Simulation summary

akimotoite (magnesium metasilicate), 9 GPa by DFT (PBE) => electron effective mass m* 0.40 m_0
B1 lithium fluoride by DFT (PBEsol) => electron effective mass m* 0.88 m_0
CdK2Cl4 (I4/mmm) by vdW-DF2 => electron effective mass m* 0.49 m_0
Al2InBN4 (P-42m), -1% axial strain in the [001] direction by GLLB-SC => electron effective mass m* 0.28 m_0
zinc-blende cadmium(II) selenide, (111) biaxial strain, ε∥ = +2.4%, ε⊥ = 0 by DFT (PBEsol) => electron effective mass m* 0.04 m_0; vs experiment: CdSe (F-43m): electron mass = 0.119 m_e (film, doped, 10.5 nm, 4.2 K, cyclotron resonance)
SrCP2 (R-3m) by GLLB-SC (remark: doubtful) => electron effective mass m* 0.38 m_0
AlBAs2 (P-4m2), (001)-plane biaxial strain: -1% by DFT (r2SCAN) => electron effective mass m* 0.43 m_0
InBN2 (P-4m2) by DFT (PBE) => electron effective mass m* 0.14 m_0